Ag3SbTe4 in I-42m, no. 121 was studied in HSE12s (remark: doubtful), where its calculated energy gap equals 0.41 eV. CdMg2P2 in P3m1, no. 156 was studied in r²SCAN, where its calculated energy gap equals 1.20 eV. In the lab, MgAl2S4 (Pnma) shows a band gap of 4.14 eV (single crystal, 300 K, optical energy gap). MgAl2S4 (magnesium thioaluminate) in R-3m, no. 166 was studied in DD-r2SCANH, where its calculated energy gap equals 3.82 eV. Within HSE, VWGe in P-62m is found to have a calculated energy gap of 0.00 eV. Sc4AgAl3 in I4/mmm was studied in r2SCAN+D3(BJ)-ATM, where its calculated energy gap equals 0.00 eV. Within HSE, TlLiCl2 in Cmcm, no. 63 (+1.5% biaxial strain in the (010) plane) is found to have a calculated energy gap of 4.31 eV. NiZr2La in P4/mmm, no. 123 was studied in GGA-PBEsol, where its calculated energy gap equals 0.00 eV. Within DD-r2SCANH, Zn4BeSe3Te2 in Imm2, no. 44 is found to have a calculated energy gap of 2.58 eV. Within AK13, GaIn2As2Sb in Cm, no. 8 is found to have a calculated energy gap of 0.27 eV. GaAl3Y4O12 in P-1, no. 2 was studied in HISS, where its calculated energy gap equals 8.46 eV. ZnKCsSiTe4 in I222, no. 23 was studied in ωB97X, where its calculated energy gap equals 6.12 eV. KICl in P1 was studied in HSE, where its calculated energy gap equals 2.79 eV. Within GGA-PBEsol, Y2CN2O2 in P63/mmc (+2.25% uniaxial strain along [0001]) is found to have a calculated energy gap of 3.97 eV. CuAlRu2 in R-3m, no. 166 (on the lattice of Ru2NiCu) was studied in HSE, where its calculated energy gap equals 0.00 eV. Within LDA (VWN), LaPdSi in P-6m2 (+2.4% uniaxial strain along [1-100]) is found to have a calculated energy gap of 0.00 eV. Al4NbSc in F-43m, no. 216 was studied in MS1, where its calculated energy gap equals 0.00 eV.